According to r²SCAN, CuCrS2 in R3m (+1% biaxial strain in the (0001) plane) (remark: without LO-TO splitting) has an ω_max(Γ) of 404 1/cm.

At the PBEsol level, spinel ZnIn2O4 in Fd-3m (-2% uniaxial strain along [110]) shows an elastic strain energy of 2.826 meV/atom and a tension-positive uniaxial stress of -3.395 GPa.

At the r2SCAN+D4 level, β-bismuth monoiodide shows a cell volume per atom of 41.3 Å³/atom. In the lab, BiI (C2/m) shows a volume of 39.78 Å³/atom (diffraction).

According to SevenNet-0 (machine-learned potential), lanthanum orthoantimonate in Cmc2₁, #36 has a heat of formation of -2.39 eV per atom.

At the PBEsol level, Sr2FeCuO6 in Fm-3m shows a unit cell dimension a of 7.613 Å, a crystallographic density Dx of 5.881 g/cm^3, a mean NN distance of 2.033 Å, a distance from strontium to the closest atom in its first coordination shell of 2.692 Å and a distance from strontium to the furthest atom in its first coordination sphere of 2.692 Å.

According to rSCAN, Ag₄FCl₃ in P4/mmm, #123 has a conduction-band effective mass of 0.31 m₀.

According to LDA, NiAs-type AuSn has a cell volume per atom of 21.9 Å³/atom. Experiment gives it a volume of 22.35 Å³/atom (diffraction).

At the PBEsol level, VGe₃ in Pm3̄n, #223 (uniaxially strained by +1.5% along [111]) shows a net magnetization of 0.38 Bohr magnetons per atom.

At the r²SCAN level, NbMo₃ in Cmmm, #65 shows a distance from niobium to the furthest atom in its first coordination sphere of 2.806 Å.

According to optB88-vdW, ordered W₀.₇₅Mo₀.₂₅Ge₀.₂₅Si₁.₇₅ in Pmm2, #25 has a calculated electronic band gap of 0.00 eV.

According to r²SCAN, ordered Sn₁.₅Ge₁.₅N₄ in C2, #5 has a unit cell dimension a of 10.02 Å, a unit-cell parameter b of 7.194 Å, a cell length c of 7.013 Å, a crystallographic density Dx of 6.241 g/cm^3, a mean NN distance of 1.888 Å and an interaxial angle β in the conventional cell of 133.8 °.

At the r²SCAN level, stage-1 rubidium graphite (uniaxially strained by -0.75% along [010]) shows an elastic strain energy of 1.402 meV/atom and a tension-positive uniaxial stress of -4.518 GPa.